Formula & Space group & System & Theory & Result & experiment \\
\hline
lanthanum diselenide & Pma2, #28 & substitutional S on the Se site (site 4 of 4), substituted fraction x = 1/16 & HSE06 & calculated widest gap near the Fermi level 0.790 eV; calculated gap between filled and empty levels 0.790 eV & LaSe2 (P21/c): band gap = 1.06 eV (film, optical transmission) \\
Cs2K2Na4Te3Se & Pm & - & GW (G0W0 from PBEsol) & calculated band gap 3.10 eV & - \\
CaAu2Si2 & I4/mmm & - & r2SCAN & calculated band gap 0.00 eV & - \\
M-type lutetium orthotantalate & C2/c, #15 & substitutional Pt on the Ta site, substituted fraction x = 1/4 & r2SCAN & calculated widest gap near the Fermi level 1.706 eV; calculated gap between filled and empty levels 0.441 eV & - \\
Zn5S2Te3 & I-4m2 & Ga substituting for Zn (next to 4 S), 1 in 15 & HSE06 & calculated widest gap near the Fermi level 1.452 eV; calculated gap between filled and empty levels 0.000 eV & - \\
AsNaSr(110) slab & F-43m, #216 & 12.6-Å-thick slab & PBEsol & electron affinity 2.79 eV & - \\
Ag3MnSe4 & I-42m, #121 & - & MS1 & density of states within about 0.4 eV of the Fermi level 0.578 states/eV per atom; spin polarisation near the Fermi level 42.77 %; largest spin moment on one atom 3.455 μB & - \\
Nb5Ta3(110) slab & P4/mmm, #123 & 11.6-Å-thick slab & r2SCAN & work function 4.65 eV & - \\